{"formula": "Ge2SbBiSe5", "sg": "P3m1", "case": "sheet, 1 layer", "xc": "DFT (LDA)", "remark": "doubtful", "electron affinity [eV]": 4.76}
{"formula": "vacancy-ordered double perovskite cesium hexachlorostannate", "case": "substitutional aluminum on the tin site (AlSn), sublattice concentration 1/4", "xc": "DFT (LDA)", "remark": "doubtful", "total magnetic moment per cell [μB]": 0.500, "highest spin magnetic moment among all atomic sites [μB]": 0.048}
{"formula": "α-magnesium chloride", "sg": "No. 166", "case": "sheet, number of layers: 4", "xc": "PBE+D3(BJ)", "cleavage energy [J/m²]": 0.21}
{"formula": "GeSi7", "sg": "Pm", "case": "Ga substituting for Si (site 7 of 7), 1 in 28", "xc": "DFT-PBEsol", "remark": "doubtful: it includes the strain energy of another functional's geometry", "substitution energy E_sub [eV]": 0.50}
{"formula": "HfSSe", "sg": "P21/m", "case": "sheet, 1 layer", "xc": "optB88-vdW", "remark": "doubtful: the result may have an error that comes from the set-up or the analysis", "conduction-band effective mass [m0]": 0.40}
{"formula": "orthorhombic Cs2PtH3F3(110)", "sg": "No. 42", "case": "6.2 Å thick film", "xc": "DFT-r2SCAN", "surface energy γ [J/m²]": 0.17}
{"formula": "trigonal GaAlNAs(11-20)", "sg": "No. 156", "case": "3.5 Å thick film", "xc": "DFT-PBEsol", "electron affinity [eV]": 3.21}
{"formula": "rhombohedral InGaAsSb", "sg": "No. 160", "case": "substitutional selenium on the arsenic site (SeAs), doped with 25% selenium", "xc": "DFT-PBEsol", "density of states within about 0.4 eV of the Fermi energy [states/eV per atom]": 0.183}
{"formula": "monoclinic Ge3SiO8", "sg": "No. 10", "xc": "DFT-r2SCAN", "lattice constant a [Å]": 4.354, "lattice constant b [Å]": 2.827, "unit-cell parameter c [Å]": 8.726, "conventional unit-cell parameter β [deg]": 90.36}
{"formula": "monoclinic Nb2MoWS4Se4", "sg": "No. 6", "xc": "r2SCAN+D3(BJ)", "density of states within about 0.4 eV of the Fermi energy [states/eV per atom]": 0.452, "excess enthalpy over a mechanical mixture of Pm NbWS2Se2 and Pm NbMoS2Se2 [meV per atom]": 3.910}
{"formula": "LaTiGe2", "sg": "Cmcm", "case": "(001) surface, 8.3 Å film", "xc": "DFT (LDA)", "remark": "doubtful: it includes the strain energy of another functional's geometry", "surface energy γ [J/m²]": 1.52}
{"formula": "palladium (Pd)", "xc": "DFT-PBE", "volume [A^3/atom]": 15.3, "experiment": "volume = 14.71 Å³/atom (diffraction)"}
{"formula": "clausthalite (lead selenide)", "case": "(001)-oriented surface, 15.5 Å thick film", "xc": "DFT-PBE", "electron affinity [eV]": 3.78, "experiment": "PbSe (Fm-3m): electron affinity = 4.2 eV"}
{"formula": "rhombohedral AlCu(10-10)", "sg": "No. 166", "case": "5.6 Å thick film", "xc": "DFT-PBEsol", "work function Φ [eV]": 4.30}
{"formula": "trigonal MoWS2Te2", "sg": "No. 156", "case": "neutral tellurium-site vacancy (VTe) (next to 3 W), 24-atom supercell, referenced to the pure elements", "xc": "DFT-PBE", "remark": "doubtful: it includes the strain energy of another functional's geometry", "ΔEf [eV]": 1.41}
{"formula": "titanium carbide (TiC)", "case": "(001) film, ≈9 Å thick, Ti → Zr substitution at the outermost Ti sites", "xc": "WC", "work function Φ [eV]": 3.43}
{"formula": "monoclinic Sc3AlIn2N6", "sg": "No. 12", "xc": "DFT-PBE", "remark": "doubtful: it includes the strain energy of another functional's geometry", "E_f [eV/atom]": -1.10}
{"formula": "monoclinic Mg3Al2Si3N8", "sg": "No. 6", "xc": "DFT-r2SCAN", "calculated bandgap [eV]": 3.22}
{"formula": "L12 YIn3(111)", "case": "10.5 Å thick film", "xc": "DFT-PBEsol", "mean NN distance [Å]": 3.162, "vertical distance between the film's topmost and bottommost nuclei [Å]": 8.226, "min. internuclear distance [Å]": 3.139}
{"formula": "B20 rhodium silicide(001)", "sg": "No. 198", "case": "4.7 Å thick film", "xc": "DFT-PBEsol", "work function Φ [eV]": 4.45}
{"formula": "monoclinic HfSn3S8", "sg": "No. 8", "xc": "DFT-HSE06", "calculated width of the largest electronic gap close to EF [eV]": 1.134, "calculated E_LUMO − E_HOMO [eV]": 1.134}
{"formula": "orthorhombic GeSi3O8", "sg": "No. 65", "case": "substitutional silver on the silicon site (AgSi) (site 2 of 2), sublattice concentration 1/6", "xc": "DFT-PBE", "remark": "doubtful", "total magnetic moment per cell [μB]": 0.500, "highest spin magnetic moment among all atomic sites [μB]": 0.175}
{"formula": "ilmenite-type lithium tantalate(11-20)", "sg": "No. 148", "case": "10.5 Å thick film", "xc": "AM05", "IP [eV]": 6.92}
{"formula": "rhombohedral Y3InN4", "sg": "No. 166", "case": "neutral indium-site vacancy (VIn), biaxial ε∥ = +1.2% in (0001) ({111} in cubic indices), 32 atoms/cell, μi from the pure elements", "xc": "DFT-PBE", "ΔEf [eV]": 4.85}